PET-OMat-S (machine-learned potential) predicts that C6 Cd1 (P6/mmm) (at 4.5 gigapascals) has a volume of 14.0 Å³ per atom.
When unstrained LiZnP (F-43m) is measured, the highest zone-centre phonon is 363 cm⁻¹ (Raman scattering). GGA-PBEsol predicts that Nowotny–Juza LiZnP (biaxially strained by +1% in the (001) plane) (remark: without LO-TO splitting) has an ω_max(Γ) of 376 cm⁻¹.
PBE+D3(BJ) gives ordered Hf0.5Zr0.5SeTe (Pm) a shortest Hf nearest-neighbour distance of 2.648 angstrom and a longest Hf–X distance (X = first-shell neighbor) of 2.887 angstrom.
GGA-PBE gives Al1 La3 O6 (Cm) (remark: doubtful: it includes the strain energy of another functional's geometry) an E_f of -3.28 eV atom⁻¹.
GGA-PBEsol predicts that Al2 O6 Sc1 Ti1 (R3) has a net magnetic moment μ of 0.10 μB per atom.
r2SCAN+rVV10 predicts that Cd1 O2 Sn1 (P4/nmm) has a volume of 15.9 Å³ per atom.
GGA-PBE gives a free-standing 2D crystal of Ge1 Se2 (remark: doubtful) an electron work function of 5.64 eV.
PET-OMat-S (machine-learned potential) predicts that ordered ZnS0.8Se0.2 (R3m) has a volume of 20.9 Å³ per atom.
PBE+D3 predicts that GaLuO3 (Cm) (remark: doubtful: the cells may differ in a second way, such as a distortion that only some of them made, so their differences needn't come from the stated change) has a mh* (harmonic average over directions) of 3.098 m₀.
PET-OMat-S (machine-learned potential) predicts that As1 In8 N7 (Fmm2) (remark: without LO-TO splitting) has an ω_max(Γ) of 516 cm⁻¹.
GGA-PBE gives Ca1 Cd1 O4 Zn2 (Amm2) an E_f of -1.65 eV atom⁻¹.
HSEsol predicts that ordered Hf0.5Zr0.25Ti0.25O2 (Pmm2) has a computed minimum direct energy gap of 4.415 eV.
WC gives Mo1 Ni2 (I4/mmm) a DOS within ~0.2 eV of EF of 0.777 states/eV per atom and a mean Fermi velocity ⟨vF⟩ of 1.817 10⁵ m/s.
GGA-PBEsol gives Fe9Co5Ni2 (P4/mmm) (-3.6% uniaxial strain along [100]) (remark: doubtful) a strain energy of 5.390 meV atom⁻¹.
In the lab, O2 Ti1 (P42/mnm) shows a volume of 10.40 Å³/atom (diffraction). r²SCAN gives O2 Ti1 (P3_121) a volume of 17.9 Å³ per atom.
r2SCAN+rVV10 gives Si1 Zr1 (Fm-3m) a C44 of 26.96 GPa.